According to PBE+D3, the lead calcium oxide PbCaO2 in #51 (remark: doubtful: it includes the strain energy of another functional's geometry) has a formation energy per atom of -2.05 eV atom⁻¹.
According to DFT (PBEsol), the tantalum arsenide TaAs in #109 has a min. optical phonon freq. at Γ (imag. as negative) of 125.3 cm⁻¹.
According to SCAN, the barium copper tin oxide BaCuSnO4 in #107 (remark: doubtful) has a mean density of states in a window of roughly ±0.2 eV centred on E_F of 0.115 states/eV per atom.
According to DFT (PBEsol), GeSi9 in #82 has a formation energy per atom of 0.00 eV atom⁻¹.
At the DFT (PBEsol) level, the bismuth aluminum oxide BiAlO3 in #160 shows a mean atomic volume of 11.1 A^3/atom.
According to DFT-LDA, the cesium oxide CsO in #71 has a mean atomic volume of 23.6 A^3/atom. Experiment gives CsO (Immm) a volume of 26.11 Å³/atom (diffraction).
According to PBE+U, EuCr4Al8 in I4/mmm has a lattice parameter a of 9.035 angstrom and a c lattice constant of 5.066 angstrom.
At the revPBE level, LuScCl6 in R3 (remark: doubtful: it includes the strain energy of another functional's geometry) shows a formation energy per atom of -2.23 eV atom⁻¹.
At the DFT (PBE) level, ε-Ag3Sn in Pmmn (-0.75% biaxial strain in the (001) plane) shows a largest Sn–ligand distance in the first coordination shell of 3.060 angstrom and an out-of-plane strain normal to (001) of 1.135 %.
At the HSE06@PBE level, ZrSiC2 in #156 (under biaxial strain of +1.6% in the (0001) plane, other dimensions fixed) shows a computed minimum direct band gap of 1.731 eV.
According to DFT (PBEsol), the barium copper lead oxide BaCuPbO4 in #107 (+1.5% (100) biaxial strain) has a c lattice constant of 12.76 angstrom, a calculated density of 8.022 g/cm^3, an average nearest-neighbor distance ⟨d_NN⟩ of 2.109 angstrom, a shortest center-to-vertex distance in the Ba coordination polyhedron of 2.582 angstrom and a largest Ba–ligand distance in the first coordination shell of 2.832 angstrom.
At the DFT (PBEsol) level, L10 NiCu in P4/mmm (remark: doubtful) shows a mean density of states in a window of roughly ±0.2 eV centred on E_F of 1.161 states/eV per atom.
According to DFT (PBEsol), pyrite-type PtP2 has a min. optical phonon freq. at Γ (imag. as negative) of 126.1 cm⁻¹, a one-third of the trace of the high-frequency dielectric tensor of 18.69, a n_∞ (orientational average) of 4.323 and a linear birefringence (e-ray index minus o-ray index) of 0.000.
According to SevenNet-l3i5 (machine-learned potential), GeTiO4 in #149 (+1% (0001) biaxial strain) has a mean atomic volume of 22.7 A^3/atom.
According to DFT (r2SCAN), GeSb2S2Te2 in #119 has a computed VBM–CBM gap of 0.00 eV.
At the vdW-DF-C09 level, the zirconium titanium oxide ZrTi3O8 in #8 (-1.5% (010) biaxial strain) shows an electron band mass of 0.62 m₀.
According to DFT (r2SCAN), SnSi11 in C222 (-0.75% biaxial strain in the (001) plane) has a mean atomic volume of 16.1 A^3/atom.
At the DFT-LDA level, the cobalt palladium silicide CoPdSi2 in #4 (+2.4% uniaxial strain parallel to [100]) shows a mean atomic volume of 12.0 A^3/atom.
According to DFT (PBE), CuAu-I-type Ga2AsSb (+3% uniaxial strain parallel to [001]) has a lattice parameter a of 4.196 angstrom, a c lattice constant of 6.158 angstrom, a calculated density of 5.149 g/cm^3, an average nearest-neighbor distance ⟨d_NN⟩ of 2.573 angstrom, a shortest center-to-vertex distance in the Sb coordination polyhedron of 2.664 angstrom and a largest Sb–ligand distance in the first coordination shell of 2.664 angstrom.
At the PBE+rVV10L level, the tungsten ruthenium nitride WRuN2 in #156 (under 10 GPa pressure) shows a computed VBM–CBM gap of 0.00 eV.
According to SevenNet-0 (machine-learned potential), AgGaSn2O6 in R3 has a formation energy per atom of -1.37 eV atom⁻¹.
According to PBE+D3(BJ), the zinc zirconium iodide ZnZrI6 in #146 has a formation energy per atom of -1.06 eV atom⁻¹.
At the DFT (PBE) level, the silver arsenide AgAs2 in #205 shows a mean atomic volume of 21.2 A^3/atom.
According to DFT (PBE), intermetallic Sn3Al in #187 has a formation energy per atom of 0.14 eV atom⁻¹.